Simulation summary

neodymium platinum germanide (NdPt2Ge2) (space group I4/mmm); MACE-MPA-0 (machine-learned potential); energy of formation -0.8 eV/atom
indium oxide (In2O), nanosheet, 2L, θ = 180°, In atop In; rev-vdW-DF2; calculated band gap 0.0 eV
S3 Se3 Ta2 Te2 (space group Pm), 1/1 superlattice; DFT (LDA); density of states within about 0.4 eV of the Fermi level 0.316 states/eV per atom
Ag-Pd-Sn compound Ag5Pd5Sn2 (space group Pmma), 2/2 superlattice; rMS-RPBEl; reflectance at 589 nm 61.42 %; refractive index at 589 nm 2.055; extinction coefficient at 589 nm 3.460; refractive index at 193 nm 1.245; extinction coefficient at 193 nm 1.598
Fe3Pd2Pt2Ni (space group P4/nmm), 2 + 2 superlattice; HSE12 (remark: doubtful: the cells may be in different spin or electronic states, so their differences needn't come from the stated change); net moment 1.6 μB/atom
MnFeCo2Si2 (space group Pmc21), 1 + 1 superlattice; DFT (LDA); density of states within about 0.4 eV of the Fermi level 0.865 states/eV per atom; spin polarisation near the Fermi level -24.55 %; largest spin moment on one atom 2.599 μB
CuAl2-type AgIn2; WC; density of states within about 0.4 eV of the Fermi level 0.403 states/eV per atom
Sc-Co-Ni-Zn compound Sc2CoNiZn2 (space group Pmma), 2/2 superlattice; DFT-r2SCAN; calculated band gap 0.0 eV
fluorite-type SnO2; DFT-HSE06; energy of formation -1.4 eV/atom; vs observed: SnO2 (rutile, P42/mnm): formation enthalpy -138.8 kcal/mol
Zr2NbVC2N2 (space group P2/m), 2 + 2 superlattice; DFT-r2SCAN; energy of formation -1.1 eV/atom
Hf1 Se1 Te1 Zr1 (space group Pm), 2/2 superlattice; DFT-HSE06; energy of formation -1.1 eV/atom
lithium tungsten sulfide (Li2WS3) (space group R-3c); DFT-HSE06; calculated band gap 0.0 eV
Rb2K2AgAuP2 (space group Pm), 2 + 2 superlattice; DFT-PBEsol (remark: doubtful); hole mass (harmonic mean over directions) 4.306 m_e
Y8ON (space group P-1), 2 + 2 superlattice; SevenNet-0 (machine-learned potential); volume 30 Å³/atom
B2 PdAl (space group Pm-3m); DFT-PBEsol; volume 14 Å³/atom
tungsten boride (WB2) (space group R-3m); DFT-PBEsol; volume 9 Å³/atom; vs observed: WB2 (P6/mmm): volume 8.03 Å³/atom (diffraction)